DFT results

With GGA-PBEsol, we obtain for MgCdSSe [P3m1, trigonal] ((0001) plane strained biaxially by +2%) (remark: doubtful) a low-frequency dielectric constant of 8.8.
With HSE06+D3(BJ), we obtain for ThK2Br6 [P-31m] a theoretical band gap of 5.53 eV.
With PET-OMat-S (machine-learned potential), we obtain for ordered AlP$_{0.875}$As$_{0.125}$ [P3m1, trigonal] a lowest zone-center optical phonon frequency (negative if imaginary) of 45.62 cm^-1, a mean phonon thermal conductivity κ$_{ph}$ at a temperature of 300 K of 43.59 W/mK, a basal-plane (⊥ c) lattice thermal conductivity at T = 300 K of 53.09 W/mK, a κ$_{L}$,c(300 K) of 24.59 W/mK and a κ$_{l}$,avg (300 K, no isotope scattering) of 43.59 W/mK.
Experiment gives Cu3Pt (Fm-3m) a resistivity of 1.8 μΩ cm (298 K, disordered, phonon part only). Calculations on Cu$_{3}$Pt [Pmm2, orthorhombic] with r2SCAN meta-GGA yield a bulk resistivity at room temperature of 3.9 micro-ohm cm.
Calculations on BaOCl [C2/m] with PBEsol+D3 yield an enthalpy of formation of -2.50 eV atom⁻¹.
With GGA-PBEsol, we obtain for BaYPt$_{2}$ [P4/mmm, tetragonal] a bulk resistivity at room temperature of 14.4 micro-ohm cm.
With HSE06 hybrid DFT, we obtain for ScCoPtAg [Pmmm, orthorhombic] (remark: doubtful: the cell and its end members may not have kept one structure) a ΔE$_{mix}$ vs. P4/mmm ScPt$_{2}$Ag and P4/mmm ScCo$_{2}$Ag of -2.371 meV atom⁻¹.
Calculations on V$_{2}$Au [C2/m, monoclinic] (-1.6% strain applied along the [001] axis) with PET-OMat-S (machine-learned potential) yield a strain energy per atom of 0.971 meV atom⁻¹ and an applied uniaxial stress (σ > 0 for tension) of -1.373 GPa.
Calculations on CaZnO2 [P-4m2] with DFT-LDA yield an enthalpy of formation of -2.31 eV atom⁻¹.
Calculations on Cu$_{2}$Tl$_{2}$Se$_{3}$S [C2, monoclinic] (at p = 4 GPa) with DFT-LDA (remark: without LO-TO splitting) yield an ω$_{max}$(Γ) of 348 cm^-1.
Calculations on NbNiSi [I4/mmm, tetragonal] (in the unit cell of ZrNiSi) with GGA-PBEsol yield a D(E) averaged from about 0.2 eV below to about 0.2 eV above E$_{F}$ of 0.762 states/eV per atom, an unscreened plasma energy averaged over polarisation directions of 3.209 eV, a free-carrier plasma energy in the ab plane of 2.893 eV, a c-axis Drude plasma frequency of 3.762 eV, a direction-averaged ρλ of 14.11 10⁻¹⁶ Ω m² and a ρ$_{0λ}$ within the basal plane of 17.18 10⁻¹⁶ Ω m².
Calculations on TiP$_{4}$ [C2/m, monoclinic] with r2SCAN meta-GGA yield an electron-phonon coupling constant λ of 0.397 and an electron mean free path at 300 K of 7.030 nm.
Calculations on TaB2 [Pmmn] with GGA-PBEsol (remark: without LO-TO splitting) yield an ω$_{max}$(Γ) of 720 cm^-1.
Calculations on In$_{3}$Al$_{2}$P$_{2}$As$_{3}$ [R3m, rhombohedral] with PET-OMat-S+D3(BJ) (machine-learned potential) yield a c$_{44}$ of 27.81 GPa, a polycrystalline Poisson's ratio ν (Hill average) of 0.289, an estimated Vickers hardness (empirical correlation) of 4.784 GPa, a longitudinal acoustic velocity (polycrystalline average) of 4.842 km s⁻¹, an isotropic aggregate V$_{S}$ of 2.636 km s⁻¹ and a θ$_{D}$ from elastic constants of 299.6 K.
With MS-PBEl, we obtain for Nb$_{4}$B$_{2}$SnTe [P-6m2, hexagonal] an atomic volume of 16.4 Å^3/atom.
Calculations on KAlSi [P-6m2] with r2SCAN+D4 yield an atomic volume of 28.1 Å^3/atom.
With SCAN, we obtain for Rh$_{3}$Al [I4/mmm, tetragonal] a theoretical band gap of 0.00 eV.
With HSE06 hybrid DFT, we obtain for MnRh$_{2}$Ga [Fm-3m, cubic] (+0.75% strain applied along the [001] axis) a D(E) averaged from about 0.2 eV below to about 0.2 eV above E$_{F}$ of 0.264 states/eV per atom, a spin polarization near E$_{F}$ of 2.57 %, a largest local magnetic moment (spin contribution) of 4.224 Bohr magnetons, a strain energy per atom of 0.460 meV atom⁻¹ and an applied uniaxial stress (σ > 0 for tension) of 1.441 GPa.
Calculations on Cs$_{2}$NaLuI$_{6}$ [Fm-3m, cubic] with N12 yield a polycrystalline Poisson's ratio ν (Hill average) of 0.278, a longitudinal acoustic velocity (polycrystalline average) of 2.144 km s⁻¹, an isotropic aggregate V$_{S}$ of 1.188 km s⁻¹ and a θ$_{D}$ from elastic constants of 110.7 K.
Calculations on Ca$_{3}$BAsO$_{3}$ [P6$_{3}$/mmc, hexagonal] with r2SCAN meta-GGA yield a lowest zone-center optical phonon frequency (negative if imaginary) of 81.94 cm^-1, an average electronic part of the relative permittivity of 4.744, a static refractive index n(0) averaged over directions of 2.178 and an optical birefringence (extraordinary minus ordinary) of -0.124.
With GGA-PBEsol, we obtain for LaCuSi [P63/mmc] a D(E) averaged from about 0.2 eV below to about 0.2 eV above E$_{F}$ of 0.525 states/eV per atom.
Calculations on BaCd$_{2}$Ge$_{2}$ [I4/mmm, tetragonal] with HSE06 hybrid DFT (remark: doubtful: it includes the strain energy of another functional's geometry) yield an enthalpy of formation of -0.39 eV atom⁻¹.
With r2SCAN+D3(BJ)-ATM, we obtain for KRhSe$_{2}$ [P-3m1, trigonal] a CBM effective mass of 0.37 m_0.
With MS1, we obtain for CsYIn$_{2}$Cl$_{6}$ [R3, rhombohedral] a hole eff. mass (directional harmonic avg.) of 1.502 m_0.
Calculations on CoCuAu$_{8}$ [Cmmm, orthorhombic] with PBEsol+DMFT (remark: not the ground state) yield a theoretical band gap of 0.00 eV.
Calculations on MoFe3Si2 [P4/mmm] with HSE06 hybrid DFT yield an atomic volume of 10.8 Å^3/atom.
Experimentally, Cd0.6Zn0.4Te (alloy, F-43m) has a band gap of 1.84 eV (film, 4.5 K, exciton photoluminescence plus binding energy). With HSE06 hybrid DFT, we obtain for ordered Cd$_{0.6}$Zn$_{0.4}$Te [R3m, rhombohedral] (uniaxial ε_[11-20] = +3%, ε$_{⊥}$ = 0) a theoretical band gap of 1.45 eV.
With HSE06 hybrid DFT, we obtain for LuNi$_{4}$Sn [Cmmm, orthorhombic] a D(E) averaged from about 0.2 eV below to about 0.2 eV above E$_{F}$ of 0.481 states/eV per atom, a Hill shear modulus of 64.36 GPa, a Young's modulus (Voigt–Reuss–Hill average) of 168.0 GPa, a polycrystalline Poisson's ratio ν (Hill average) of 0.305, a longitudinal acoustic velocity (polycrystalline average) of 4.814 km s⁻¹ and an isotropic aggregate V$_{S}$ of 2.551 km s⁻¹.
With GGA-PBEsol, we obtain for Mg$_{3}$ZnSTe$_{3}$ [R3m, rhombohedral] (remark: without LO-TO splitting) an ω$_{max}$(Γ) of 356 cm^-1.
Calculations on NaAlSnSe$_{4}$ [I-4, tetragonal] with GGA-PBEsol (remark: doubtful) yield a hole eff. mass (directional harmonic avg.) of 1.541 m_0.
Calculations on RbY$_{2}$TlS$_{4}$ [P-6m2, hexagonal] with HSE06 hybrid DFT yield a theoretical smallest valence-to-conduction band gap at the same k-point of 3.731 eV and a hole eff. mass (directional harmonic avg.) of 0.969 m_0.
Calculations on normal spinel dimagnesium titanate with SCAN+rVV10 yield a theoretical band gap of 4.98 eV.